{"compound": "KAgHfF6", "space_group": "P312", "system": "neutral native silver interstitial, supercell size: 27 atoms", "method": "HSE03", "calculated maximum gap around the Fermi energy [eV]": 2.979, "calculated energy gap between occupied and unoccupied states [eV]": 0.747, "total magnetic moment per cell [Bohr magnetons]": 1, "maximum local spin moment [Bohr magnetons]": 0.230}
{"compound": "In4Al3P6As", "space_group": "R3m", "method": "TASK", "calculated maximum gap around the Fermi energy [eV]": 2.057, "calculated energy gap between occupied and unoccupied states [eV]": 2.057}
{"compound": "NbVO5", "space_group": "Pnma", "system": "iridium-on-vanadium substitution, 1 of 4 replaced", "method": "DFT-HSE06", "calculated maximum gap around the Fermi energy [eV]": 2.052, "calculated energy gap between occupied and unoccupied states [eV]": 2.052}
{"compound": "rhombohedral LaAlO3", "space_group": "R-3c", "method": "DFT-HSE06", "calculated maximum gap around the Fermi energy [eV]": 5.310, "calculated energy gap between occupied and unoccupied states [eV]": 5.310, "lab value": "band gap = 5.6 eV (single crystal, optical measurement)"}
{"compound": "InAlP2", "space_group": "Cm", "system": "neutral phosphorus-on-indium antisite defect (site 1 of 3), supercell size: 36 atoms", "method": "DFT-HSE06", "remark": "doubtful", "calculated maximum gap around the Fermi energy [eV]": 1.056, "lab value": "Al0.5In0.5P (alloy, F-43m): smallest direct gap = 2.61 eV (film, 6e+17 carriers per cm³, p-type cladding layer in laser structure, photoreflectance)"}
{"compound": "monoclinic indium vanadate", "space_group": "C2/m", "system": "tellurium-on-indium substitution (site 1 of 2), 12.5% Te doping", "method": "GW (G₀W₀@r2SCAN)", "remark": "doubtful", "calculated maximum gap around the Fermi energy [eV]": 2.010}
{"compound": "6H-BTO", "system": "arsenic-on-oxygen substitution (site 1 of 2), 1 of 18 replaced", "method": "DFT-HSE06", "remark": "doubtful", "calculated maximum gap around the Fermi energy [eV]": 0.979, "total magnetic moment per cell [Bohr magnetons]": 0.000, "maximum local spin moment [Bohr magnetons]": 0.000, "lab value": "undoped BaTiO3 (P4mm): band gap = 3.1 eV (powder, diffuse reflectance)"}
{"compound": "Sn3As2Se6", "space_group": "P-3", "system": "antimony-on-tin substitution (6-fold site), 1 of 9 replaced", "method": "DFT-HSE06", "calculated maximum gap around the Fermi energy [eV]": 0.266, "calculated energy gap between occupied and unoccupied states [eV]": 0.000}
{"compound": "lithium cadmium borate", "space_group": "P-6", "method": "HISS", "calculated maximum gap around the Fermi energy [eV]": 4.794, "calculated energy gap between occupied and unoccupied states [eV]": 4.794}
{"compound": "VFe4AlSi2", "space_group": "R-3m", "system": "molybdenum-on-vanadium substitution, 1 of 4 replaced", "method": "DFT-r2SCAN", "calculated maximum gap around the Fermi energy [eV]": 0.336, "calculated energy gap between occupied and unoccupied states [eV]": 0.000}
{"compound": "AgNCO", "space_group": "P21/m", "method": "evGW0@PBEsol", "calculated maximum gap around the Fermi energy [eV]": 3.753, "calculated energy gap between occupied and unoccupied states [eV]": 3.753}
{"compound": "Ga6Se5S", "system": "two-dimensional (2D) nanosheet", "method": "DFT-HSE06", "calculated maximum gap around the Fermi energy [eV]": 2.955, "calculated energy gap between occupied and unoccupied states [eV]": 2.955}
{"compound": "Mo4S5Te3", "space_group": "Pm", "system": "Se substituting for Te (site 1 of 3), 1 in 6", "method": "DD-PBE0", "calculated maximum gap around the Fermi energy [eV]": 0.952, "calculated energy gap between occupied and unoccupied states [eV]": 0.952}
{"compound": "β-magnesium orthosilicate", "method": "HSEsol", "calculated maximum gap around the Fermi energy [eV]": 6.525, "calculated energy gap between occupied and unoccupied states [eV]": 6.525, "lab value": "Mg2SiO4 (forsterite, Pnma): band gap = 7.8 eV"}
{"compound": "Na2Ba2UO2S4", "space_group": "P-1", "system": "chlorine-on-oxygen substitution, 1 of 6 replaced", "method": "PBEsol+D4", "calculated maximum gap around the Fermi energy [eV]": 1.264, "calculated energy gap between occupied and unoccupied states [eV]": 0.057}
{"compound": "In4GaAl3N8", "space_group": "P3m1", "system": "boron-on-aluminum substitution (site 3 of 3), 1 of 9 replaced", "method": "DFT-PBEsol", "calculated maximum gap around the Fermi energy [eV]": 0.507, "calculated energy gap between occupied and unoccupied states [eV]": 0.507}